Calculated properties

ThTiO4 in I4_1/amd, tetragonal
functional: TASK
computed Eg: 4.88 eV

In5Se5Br in Pmn2_1, orthorhombic
functional: G0W0 with spin-orbit coupling
computed Eg: 1.41 eV

Cs6HgO2 in P-31m, (0001) surface
functional: r²SCAN+rVV10
work function: 2.16 eV

Cu2BeSiS4 in I-42m, tetragonal
functional: an optimally tuned hybrid (PBE-based)
optimally tuned short-range exact-exchange fraction: 24.3 %
spread of the Wannier function used for tuning: 3.42 Å²

Ba2AlV2F11 in P3_2, trigonal
functional: Slack's formula on r²SCAN+U's elastic constants
κL (Slack, 300 K): 0.6 W/mK

Li3Sb in P63/mmc
functional: HSE06+D3
computed direct band gap: 2.49 eV
ρ_calc: 3.36 g/cm³
E_compound − E_competing phases: 47 meV atom⁻¹
experimental value: density = 2.98 g/cm³ (α, from unit cell); Li3Sb (Fm-3m): smallest direct gap = 3.1 eV (film, optical)

Tm2Hg in Pnma, orthorhombic, (110) surface plane
functional: r²SCAN+rVV10
surface energy: 1.56 J m⁻²

MnPt2 in I4_1/amd, tetragonal
functional: r2SCAN
G-modulus: 89 GPa
Young's modulus: 234 GPa

LiMgGe in F-43m, cubic, spin-orbit: if heavy
functional: anisotropic Eliashberg theory in r²SCAN
anisotropic Eliashberg Tc (r2SCAN, with any spin-orbit correction): 0.9 K

Cu2CdSiSe4 in Pmn2_1, orthorhombic
functional: an optimally tuned hybrid (PBE-based)
optimally tuned short-range exact-exchange fraction: 26.6 %
spread of the Wannier function used for tuning: 4.34 Å²

half-Heusler YNiBi in F-43m, cubic
functional: r2SCAN
net magnetic moment μ: 0.00 Bohr magnetons per atom

ScV3O9 in C2/c
functional: r²SCAN+U
Debye velocity vD: 3.27 km/s
longitudinal sound velocity along the fastest direction: 5.60 km/s
min. single-crystal sound speed (all directions): 2.41 km/s
longitudinal acoustic impedance of the polycrystalline aggregate: 13.2 MRayl
Cahill minimum thermal conductivity κ_min at 300 K: 0.85 W/mK